| Compound | Symmetry | Case | Functional | Result | lab value |
|---|---|---|---|---|---|
| YAuSi | P63mc | - | OFR2 | electronic density of states near the Fermi level (within about 0.2 eV) 0.401 states/eV per atom | - |
| Ta2Mo2CN | P-3m1 | - | LDA | electronic density of states near the Fermi level (within about 0.2 eV) 0.569 states/eV per atom | - |
| hafnium zirconium titanium nitride HfZr2TiN2 | Pm, #6 | - | PBEsol | electronic density of states near the Fermi level (within about 0.2 eV) 0.484 states/eV per atom; G_Hill 102.2 GPa; E_VRH 261.3 GPa; isotropically averaged Drude plasma energy 3.708 eV; product of resistivity and electron mean free path, averaged over directions 15.01 10⁻¹⁶ Ω m²; Voigt-Reuss-Hill Poisson ratio ν_VRH 0.279 | - |
| intermetallic YNiZn4 | R3m, #160 | same cell size and shape as YPdZn4 | HSE06 | electronic density of states near the Fermi level (within about 0.2 eV) 0.517 states/eV per atom | - |
| strontium manganese germanide SrMnGe | P4/nmm, #129 | - | AM05 | electronic density of states near the Fermi level (within about 0.2 eV) 0.646 states/eV per atom; spin polarisation near the Fermi level -34.23 %; max. atomic spin moment ms 2.245 Bohr magnetons | ordered moment = 3.29 μB (powder, for Mn, neutron diffraction) |
| intermetallic HfTiRu2 | Fm-3m, #225 | +2.4% (001) biaxial strain | PBEsol | electronic density of states near the Fermi level (within about 0.2 eV) 0.236 states/eV per atom; avg. Fermi velocity vF 4.216 10⁵ m/s; strain energy 24.80 meV per atom; mean in-plane stress σ∥ (positive = tensile) 10.41 GPa | - |
| intermetallic RuCuAl2 | R3m, #160 | same cell size and shape as AgCuAl2 | HSE06 | electronic density of states near the Fermi level (within about 0.2 eV) 0.263 states/eV per atom | - |
| intermetallic Ag7Sn | Fm-3m, #225 | +1% (111) biaxial strain | PBEsol | electronic density of states near the Fermi level (within about 0.2 eV) 0.255 states/eV per atom; strain energy 2.086 meV per atom; mean in-plane stress σ∥ (positive = tensile) 1.869 GPa | - |